rhombohedral GaP (R-3m), +0.5% biaxial strain parallel to (11-20) | PBEsol | directional harmonic mean hole mass ⟨1/mh*⟩⁻¹ 0.214 mₑ | E(ε) − E(0) 0.570 meV per atom | mean biaxial stress (tension positive) 0.898 GPa [measured: unstrained GaP (F-43m): hole mass 0.5 m_e (mean value)]
rhombohedral Sn3PtS8 (R-3m) | PBE | length of lattice vector a 7.440 Å | c-axis lattice parameter 17.82 Å | ρ_calc 4.711 g/cm3 | mean distance to the closest neighbouring atom 2.489 Å
gamma-Nb4N3 (I4/mmm), +3% biaxial strain in the (001) plane | SevenNet-0 (machine-learned potential) | volume 12.7 Å3/atom
trigonal GeSi5C6 (P3m1) | GFN1-xTB (tight binding) | bulk modulus B0 198 GPa
monoclinic In6PAs5 (Pm) | GFN1-xTB (tight binding) | volume 27.8 Å3/atom
rhombohedral MnFeO3 (R3c) | PBE+U | largest single-site spin moment (m_max) 4.179 Bohr magnetons
orthorhombic LaYAl2O6 (Imm2) | PBEsol (remark: without LO-TO splitting) | highest Γ-point phonon frequency 747 cm⁻¹
orthorhombic Cu2GeSe3, +1% biaxial strain parallel to (001) | r2SCAN | longest center-to-vertex distance in the Se coordination polyhedron 2.511 Å
monoclinic NbPtS4 (P2/m), lattice fixed to that of VPtS4 | PBE+D3(BJ) | density of states N(E) averaged over approximately EF ± 0.2 eV 0.627 states/eV per atom
orthorhombic TiNbO4 (Cmmm) | PBEsol | volume 11.0 Å3/atom
wurtzite AlSb (P6_3mc), sheared by +1.5% between the [1-100] and [0001] axes | GLLB-SC | calculated energy band gap 1.89 eV [measured: unstrained AlSb (zincblende, F-43m): band gap 1.62 eV]
trigonal ordered In0.75Ga0.25P (P3m1) | HSE06+D3(BJ) | calculated energy band gap 1.36 eV [measured: In0.75Ga0.25P (P63mc): band gap 1.6 eV (nanostructure, 10 K, photoluminescence assigned to band-to-band emission)]
w-InN | PBE | lowest optical phonon frequency at Γ (imaginary shown as negative) 84.18 cm⁻¹
Fe3CoNi8 (P2/m), +3% biaxial strain in the (010) plane | r2SCAN | density of states N(E) averaged over approximately EF ± 0.4 eV 0.551 states/eV per atom | near-EF spin polarization -47.88 % | largest single-site spin moment (m_max) 3.108 Bohr magnetons
orthorhombic BiTaO4 (Cmmm) | vdW-DF-cx | E_f -2.21 eV per atom
tetragonal Mg2PdZn (P4/mmm), under uniaxial strain of -1% in the [110] direction | PBEsol | ⟨ε⊥⟩ 0.251 %